Simulation summary

C6H11NSe5 (P1), under 8 GPa / rVV10 / average volume per atom: 10.1 A^3/atom
β-cristobalite SiO2 (I-42d) / PBEsol / average volume per atom: 15.3 A^3/atom; vs expt.: SiO2 (P3221): volume 12.58 Å³/atom (298 K, diffraction)
LiGaCl4 (I-4), at 0.5 GPa / HSE06 (remark: doubtful: two programs disagree under PBEsol) / average volume per atom: 26.8 A^3/atom
In3Ga2PSb4 (Imm2) / r2SCAN / average volume per atom: 30.6 A^3/atom